Simulation summary

With HISS, we obtain for Pd3LaB [Pm-3m, no. 221] a calculated band gap of 0.00 eV.
Calculations on Mg3Cu2Cd2P4 [P-3m1] with PET-OMat-S (machine-learned potential) yield a B_0 of 72 GPa.
With MACE-MPA-0+D3(BJ) (machine-learned potential), we obtain for Gd2O3 [P63/mmc, no. 194] a modulus of rigidity (Hill average) of 47.90 GPa, an E_VRH of 127.2 GPa, a stiffness matrix element C11 of 218.6 GPa, a stiffness matrix element C12 of 127.6 GPa, a stiffness matrix element C13 of 76.17 GPa and a stiffness matrix element C33 of 153.3 GPa. In the lab, Gd2O3 (C2/m) shows a shear modulus of 58.8 GPa (polycrystal, room-temperature moduli extrapolated linearly to zero porosity). In the lab, Gd2O3 (phase not stated) shows a Young's modulus of 124 GPa (ceramic, containing about 2% Tb, sintered at 1500 C).
Calculations on NiPdFe3Mn3 [Cmcm, no. 63] (at 4.5 GPa) with DFT-PBEsol yield a total magnetic moment per atom of 1.97 Bohr magnetons per atom.
Calculations on Ni2TeSe6 [P-31m, no. 162] with AM05 yield a ΔH_f of -0.15 eV per atom.
Calculations on Mo6Al7 [R-3m] with M06-SX yield a calculated band gap of 0.00 eV.
With DFT-r2SCAN, we obtain for Pt3Mo [Pm-3m, no. 221] a total magnetic moment per atom of 0.53 Bohr magnetons per atom.
Calculations on MnTe [I-4m2, no. 119] with HSE12s yield a max. atomic spin moment m_s of 4.553 Bohr magnetons. As measured, MnTe (NiAs type, P63/mmc) has an ordered moment of 5 μB (for Mn).
With GFN1-xTB (tight binding), we obtain for WSe2 [P-6m2] (-1.5% biaxial strain in the (0001) plane) (remark: doubtful: it relaxed to a cell whose proportions differ from the given one's by over 8%) a conduction-band effective mass of 0.53 m0.
With DFT-HSE06, we obtain for Al6NiPtTi4 [Imm2, no. 44] an atomic volume of 15.0 Å³/atom.
Calculations on Sc4GeTe3 [Pm-3m, no. 221] with DFT-r2SCAN yield an atomic volume of 24.4 Å³/atom.
With MGGAC, we obtain for PbHOBr [P63mc, no. 186] (remark: doubtful) a conduction-band effective mass of 0.52 m0.
Calculations on NiCo3Ti2SiGe3 [P1, no. 1] (uniaxial ε_[100] = +2%, ε_⊥ = 0) with DFT-HSE06 yield a near-Fermi-level density of states (DOS, window half-width ≈ 0.2 eV) of 0.426 states/eV per atom, a strain-induced change in total energy of 4.947 meV atom⁻¹ and a σ (uniaxial, tension positive) of 5.619 GPa.
With DFT-r2SCAN, we obtain for HfRh10Ge5 [Pm, no. 6] a near-Fermi-level density of states (DOS, window half-width ≈ 0.4 eV) of 0.456 states/eV per atom.
With DFT (LDA), we obtain for C4H5NO4Se [P-1] (+0.8% uniaxial strain along [010]) a calculated band gap of 2.47 eV.
Calculations on Pb2HgCa4 [R-3m, no. 166] with DFT-r2SCAN yield a stiffness matrix element C44 of 24.83 GPa, a Poisson's ratio ν_H in the Hill approximation of 0.212, a longitudinal sound velocity v_l (polycrystalline) of 3.426 km/s, a polycrystalline transverse sound velocity of 2.070 km/s and a Debye temperature (elastic) of 214.4 K.
With PET-OMat-S (machine-learned potential), we obtain for Cu5Ni6Co [Immm, no. 71] a modulus of rigidity (Hill average) of 72.46 GPa, an E_VRH of 191.6 GPa, a Poisson's ratio ν_H in the Hill approximation of 0.322, a longitudinal sound velocity v_l (polycrystalline) of 5.519 km/s, a polycrystalline transverse sound velocity of 2.829 km/s and a Debye temperature (elastic) of 422.4 K.
Calculations on C6H4BBrO2 [C2/c] (-2.25% biaxial strain in the (001) plane, other dimensions held) with rVV10 yield a calculated lowest direct bandgap of 3.513 eV.
With PET-OMat-S (machine-learned potential), we obtain for Pb3STe2 [P-3m1, no. 164] a ΔH_f of -0.44 eV per atom.
With MACE-MPA-0 (machine-learned potential), we obtain for MnPd4Ag [P-1] a B_0 of 135 GPa.
With TM, we obtain for GaZn4Pt2Si [P-62m, no. 189] (remark: doubtful: it includes the strain energy of another functional's geometry) an energy difference ΔE with respect to the P-6m2 ordered configuration of -17.08 meV atom⁻¹.
With DFT-HSE06, we obtain for GaIn3P2As2 [C2, no. 5] (remark: doubtful: the cell may not be fully relaxed) an atomic volume of 25.8 Å³/atom.
With r2SCAN+rVV10, we obtain for SnO [P63mc, no. 186] a crystal density of 5.942 g/cm3, an average nearest-neighbor distance of 2.163 Å, a unit cell dimension a of 3.793 Å, a c-axis length of 12.08 Å and a mean bond length between the Sn site and its 4 nearest neighbours of 2.257 Å. Experimentally, SnO (romarchite, P4/nmm) has a density of 6.398 g/cm³ (X-ray density).
With DFT-r2SCAN, we obtain for MnTe2 [R-3m, no. 166] a total magnetic moment per atom of 1.05 Bohr magnetons per atom.
Calculations on BiAg [P63/mmc, no. 194] with DFT-r2SCAN yield a mean Fermi velocity ⟨v_F⟩ of 8.882 10⁵ m/s.
With DFT-PBEsol, we obtain for InScGe [Cmcm, no. 63] a ΔH_f of -0.46 eV per atom.
Calculations on hexagonal ZnSe with PET-MAD-S 1.6 (machine-learned potential) yield an atomic volume of 22.8 Å³/atom. As measured, ZnSe (P63mc) has a volume of 22.39 Å³/atom (diffraction).
Calculations on Bi3Sb2Te2 [C2/m, no. 12] with DFT (LDA) yield a near-Fermi-level density of states (DOS, window half-width ≈ 0.2 eV) of 0.306 states/eV per atom.
With r2SCAN+D3(BJ), we obtain for Sb2STe2 [Cm, no. 8] (at 4.5 GPa) a longest center-to-vertex distance in the Te coordination polyhedron of 3.187 Å and a volume change of -12.36 %.
Calculations on rhombohedral BiBaO3 with PET-MAD-S 1.6 (machine-learned potential) yield an atomic volume of 16.5 Å³/atom. Experimentally, it has a volume of 16.58 Å³/atom (diffraction).
With PET-OMAD-S (machine-learned potential), we obtain for LaInCuTeSe2 [Pm] an atomic volume of 27.3 Å³/atom.
Calculations on KCsSe [P4/nmm, no. 129] with DFT-PBEsol yield a directional harmonic mean hole mass ⟨1/m_h*⟩⁻¹ of 1.482 m0, a modulus of rigidity (Hill average) of 6.97 GPa, an E_VRH of 18.25 GPa, a stiffness matrix element C11 of 26.60 GPa and a stiffness matrix element C12 of 6.03 GPa.